DFT results

PbSb2O6-type SrSb2O6 (space group P-31m), (10-11) surface, 10.5 Å film
functional: DFT (LDA)
calculated energy band gap: 2.0 eV
measured: bulk SrSb2O6 (P-31m): band gap = 5.0 eV (powder, optical)

ordered Ta0.5Nb0.5N (space group P-6m2)
functional: DFT (PBE)
cell volume per atom: 11 Å3/atom

ordered AlP0.75Sb0.25 (space group Cm)
functional: mBJ
calculated energy band gap: 0.7 eV

cobalt(110) surface (space group Fm-3m), thickness t = 10.0 Å
functional: PET-OMat-S (machine-learned potential)
E_surf: 2.5 J/m²
measured: Co (Fm-3m): mean surface energy = 2.282 J/m² (high temperature, near melting point)

PbSnS3, freestanding sheet
functional: hybrid DFT (HSE06)
calculated energy band gap: 0.3 eV

TaW2Mo (space group C2/c)
functional: DFT (PBEsol)
cell volume per atom: 16 Å3/atom

InGaN2 (space group R3m)
functional: DFT (PBE)
a-axis length: 3.389 angstrom
unit-cell parameter c: 16.71 angstrom

In2PAs (space group I-42d), (110) surface, 6.4 Å film
functional: optB88-vdW
remark: doubtful: it includes the strain energy of another functional's geometry
E_surf: 0.7 J/m²

antifluorite potassium sulfide(111) surface, thickness t = 17.2 Å
functional: DFT (LDA)
E_surf: 0.3 J/m²

Al2Ga2CO4 (space group Cc)
functional: DFT (PBE)
remark: doubtful: it includes the strain energy of another functional's geometry
enthalpy of formation: -1.8 eV atom⁻¹

ferroelectric lithium niobate, point defect Hg_{Li}, 1 in every 8 substituted
functional: BLYP
remark: doubtful: it includes the strain energy of another functional's geometry
substitution energy: 5.7 eV

ZnSnP2 (space group P-4m2), neutral Sn vacancy, 32-atom cell
functional: HSEsol
remark: doubtful
cell spin magnetic moment: 2 Bohr magnetons